Computed values

Within r²SCAN+rVV10, Rb2AgBi (Cmcm, #63) is found to have a crystallographic density D_x of 5.27 g/cm3 and an E_coh per atom of 2.23 eV per atom.
Within r2SCAN, KPtP (P63/mmc) is found to have an average volume per atom of 23.9 Å³/atom.
Hf5Si3N (P63/mcm, #193) was studied in PBEsol, quasi-harmonic to first order, where its PBEsol coefficient of linear thermal expansion (CLTE) at 300 K, averaged over the three axes equals 7.5 10⁻⁶/K, its mean linear CTE (300–1000 K, PBEsol) equals 8.2 10⁻⁶/K, its average Grüneisen parameter at 300 K (PBEsol) equals 1.64 and its isochoric thermal pressure coefficient at 300 K calculated with the PBEsol functional equals 3.82 MPa/K.
Within anisotropic Eliashberg theory in PBEsol, HfIrSi (Pnma) is found to have an anisotropic Eliashberg T_c of 4.3 K. Measurements on it find a superconducting temperature of 3.5 K (C37 (Co2Si type)).
Within HSE06, TlAlF4 (I4/mcm) is found to have a clamped-ion dielectric permittivity ε(∞) of 2.60, a frequency of the lowest Γ-point optical mode of -44 cm^-1 and a highest optical phonon frequency for q → 0 including the nonanalytic term of 755 cm^-1.
InAlTeO6 (P312, #149) was studied in HSE06, where its calculated smallest direct band-gap energy E_g,dir equals 4.13 eV, its crystallographic density D_x equals 6.12 g/cm3 and its ΔE vs. competing phases equals 10 meV per atom.
macedonite (PbTiO3) was studied in r²SCAN, averaged at 300 K, where its avg. m_h* equals 0.57 mₑ.
Nowotny–Juza LiMgAs was studied in HSE06, where its heat of formation equals -0.85 eV per atom.
Y2ONCl (P3m1, #156) was studied in r²SCAN+D4, where its crystallographic density D_x equals 4.62 g/cm3 and its ΔE vs. competing phases equals 51 meV per atom.
Cd5Zr2S4Cl10 (P2, #3) was studied in HSE06+D3, where its average volume per atom equals 25.9 Å³/atom.
monoclinic NiP2 was studied in r2SCAN, where its magnetic moment per atom equals 0.00 μB per atom.
Within r2SCAN, NaOCN (R3m, #160) is found to have an average volume per atom of 13.8 Å³/atom. Experimentally, NaOCN (R3m) has a volume of 13.93 Å³/atom (diffraction).
LiPd3Al6 (P-3m1, #164) was studied in r²SCAN, from the optical spectrum, where its plasma frequency of the Drude term equals 7.19 eV.
hexagonal LiZnSb was studied in HSE06, of the electrons alone, at long wavelengths, where its birefringence Δn equals 0.123 and its n equals 3.720.
CdSnTeO6 (P312, #149) was studied in HSE06, where its heat of formation equals -1.08 eV per atom.
Within r²SCAN+rVV10, CaGeP2S6 (P21, #4) is found to have a ΔE vs. competing phases of 29 meV per atom.
ordered In0.5Ga0.5Te (R3m, #160) was studied in a calculation of effective masses (r²SCAN on HSE06+D3's structure, without spin-orbit coupling), where its effective hole mass m_h* along the direction of smallest mass equals 0.08 mₑ, its m_h* along the heaviest direction equals 0.78 mₑ, its energy separation to the next band at the valence band maximum equals 1.09 eV, its minimum interband spacing to the next-higher band over near-edge electron states equals 0.33 eV, its minimum energy spacing between the highest and second-highest valence bands near the band edge equals 0.99 eV and its direction-averaged effective mass of electrons or holes, whichever is heavier (r2SCAN) equals 0.32 mₑ.
Within r2SCAN, CaPb2Cl6 (Immm) is found to have a clamped-ion dielectric permittivity ε(∞) of 3.89.
Within r2SCAN, Sm3WO6(BO3) (P63, #173) is found to have a highest piezoelectric coupling k² for thickness-longitudinal vibration of 1.7 %, a d_33,max of 4.2 pC/N, a maximum longitudinal piezoelectric constant e_33 of 0.71 C m⁻², a largest thin-film transverse piezoelectric coefficient e31,f of 0.51 C m⁻², a largest g_33 over all crystal orientations of 31.1 mV m/N and a max. harvester FoM e31,f²/ε of 2.0 GPa.
Within r2SCAN, NaAlSnS4 (I-4, #82) is found to have an average volume per atom of 25.7 Å³/atom.
Within r2SCAN, ordered Rb0.5Na0.5TaO3 (Amm2, #38) (nonmagnetic calculation) is found to have a heat of formation of -2.85 eV per atom.
Ti2MoCd (Cmmm, #65) was studied in r²SCAN+rVV10, where its heat of formation equals -0.05 eV per atom.
Zr2CuSi4 (Cmcm, #63) was studied in r²SCAN, from the Fermi surface, where its mean intraband plasma frequency equals 3.34 eV.
Within PBEsol, AgTeS (P213) is found to have an ω_log of 8.6 meV, an intrinsic London penetration depth of 79 nm, a superconducting coherence length in the clean limit of 51 nm, a relative width of the superconducting gap distribution on the Fermi surface of 29 % and a twice the first moment of the Eliashberg function α²F(ω) of 171 meV².